| Compound | Space group | System | expt. | Method | Remark | Result |
|---|---|---|---|---|---|---|
| SnGeS3 | P21/c | - | - | MS2 | - | ΔEf -0.46 eV/atom |
| L12 PdAu3 | Pm-3m | - | - | r2SCAN | - | cohesive energy 3.65 eV/atom |
| tetragonal LaCoGe3 | I4mm | - | a = 4.351, c = 9.872 Å (tetragonal BaNiSn3 type, 300 K, powder X-ray diffraction) | PBEsol | - | lattice parameter a 4.302 Å; unit-cell edge length c 9.786 Å |
| SrSn2Se4 | Fdd2 | - | - | HSE06, corrected for spin-orbit coupling | it relaxed far from the starting structure | calculated band gap Eg 2.03 eV |
| CsCl-type thallium bromide | Pm-3m | - | refractive index 2.35 (at 750 nm) | PBEsol | of the electrons alone, at long wavelengths | refractive index (RI) 2.58; birefringence Δn 0.000 |
| CdI2-type nickel ditelluride | - | - | - | rev-vdW-DF2 | - | net spin moment 0.00 μ_B/atom |
| orthorhombic Tl2Cu2SnS4 | Ibam | - | - | r2SCAN0 | - | calculated min. direct gap 2.63 eV |
| wurtzite copper hydride | - | - | - | r2SCAN+D4 | - | calculated band gap Eg 0.75 eV |
| orthorhombic La3LuSe6 | Pnnm | using the r2SCAN-rVV10 relaxed structure | band gap 1.26 eV (powder, diffuse reflectance) | r2SCANh | - | calculated min. direct gap 1.17 eV |
| Pt5Se4 | P21/c | - | a = 6.577, b = 4.61, c = 11.122 Å (X-ray diffraction, on the paper's own axes) | PBE | - | lattice parameter a 6.672 Å; b-axis length 4.686 Å; unit-cell edge length c 11.275 Å; β angle 101.55 ° |
| B2 MgAg | Pm-3m | - | C11 87.2 GPa (beta', single crystal, 77 K), C12 57.65 GPa (beta', single crystal, 200 K) | RPBE | - | modulus of elasticity in shear (isotropic) 26.1 GPa; isotropic Young's modulus 68.0 GPa; isotropic Poisson's ratio 0.301; second-order elastic constant C11 72.5 GPa; second-order elastic constant C12 49.1 GPa; second-order elastic constant C13 49.1 GPa |
| NaV2O4 | C2/c | - | volume 11.58 Å³/atom (293 K, diffraction) | revTPSS | - | mean atomic volume 11.7 Å^3/atom |
| monoclinic KSb5S8 | Pc | - | - | rev-vdW-DF2 | - | lattice parameter a 8.257 Å; b-axis length 19.442 Å; unit-cell edge length c 12.026 Å; β angle 131.65 ° |
| cubic dysprosium oxide | - | - | volume 15.01 Å³/atom (diffraction) | PBE | - | mean atomic volume 15.2 Å^3/atom |
| hexagonal Y5Sn3 | P63/mcm | - | - | HSE06+D3 | - | net spin moment 0.00 μ_B/atom |
| orthorhombic germanium monosulfide | - | - | a = 10.47, b = 3.641, c = 4.297 Å (diffraction, on the paper's own axes) | PBEsol | - | lattice parameter a 10.289 Å; b-axis length 3.660 Å; unit-cell edge length c 4.167 Å |
| B19 TiPt | Pmma | - | - | BLYP | - | net spin moment 0.00 μ_B/atom |
| tetragonal calcium carbide | I4/mmm | - | formation enthalpy -62.7 kJ/mol (298 K) | r2SCAN+D3 | - | ΔEf -0.14 eV/atom |
| AgBiP2Se6 | R-3 | - | a = 6.652, c = 39.615 Å (single crystal, 298 K, single-crystal X-ray diffraction) | PBEsol | - | lattice parameter a 6.605 Å; unit-cell edge length c 39.924 Å |
| cubic ammonium chloride | P-43m | - | NH4Cl (solid, Pm-3m): bulk modulus 17.8 GPa (single crystal, 298 K, from single-crystal elastic constants, cubic) | SCAN | - | bulk modulus 28 GPa |
| BiCuOSe | P4/nmm | - | - | PBEsol | - | ΔEf -0.69 eV/atom |
| monoclinic CuMnO2 | - | lattice parameters and atomic positions from r2SCAN+U | - | PBE0 | - | calculated min. direct gap 3.09 eV |
| Cu2ZnSiS4 | Pmn21 | - | - | RPBE | - | ΔEf -0.50 eV/atom |
| monoclinic TlGaSe2 | C2/c | - | - | LAK | - | ΔEf -0.74 eV/atom |
| tetragonal Cs2Hg6S7 | P42nm | - | a = 13.958, c = 4.159 Å (tetragonal) | PBE | - | lattice parameter a 14.337 Å; unit-cell edge length c 4.257 Å |
| cubic zinc telluride | - | - | shear modulus 23 GPa (polycrystal, 298 K), Young's modulus 61.1 GPa, Poisson's ratio 0.31, C11 71.1 GPa (B3, single crystal, 295 K), C12 40.7 GPa (300 K) | SCAN | - | modulus of elasticity in shear (isotropic) 25.3 GPa; isotropic Young's modulus 64.8 GPa; isotropic Poisson's ratio 0.281; second-order elastic constant C11 71.6 GPa; second-order elastic constant C12 38.3 GPa; second-order elastic constant C13 38.3 GPa |
| cubic ytterbium phosphide | Fm-3m | - | - | r2SCAN+rVV10 | - | cohesive energy 4.36 eV/atom |
| BaV2O6·H2O | P212121 | - | - | r2SCAN+D4 | - | second-order elastic constant C33 32.5 GPa; second-order elastic constant C44 17.7 GPa; second-order elastic constant C66 27.8 GPa |
| cubic Ca4Al6WO16 | I-43m | - | - | vdW-DF2 | - | calculated band gap Eg 3.63 eV |
| tetragonal potassium borohydride | P42/nmc | - | - | PBE+D3 | - | calculated band gap Eg 6.06 eV |
| RbFeMo2O8 | P-3m1 | - | RbFeMo2O8 (P-3): ordered moment 3.9 μB (for Fe) | r2SCAN | - | spin moment of iron 3.94 μB |
| scheelite-type CaMoO4 | I41/a | - | - | PBEsol, harmonic, on the crystal relaxed again in that | - | maximum Gamma-point phonon wavenumber with the LO-TO correction 901 cm^-1 |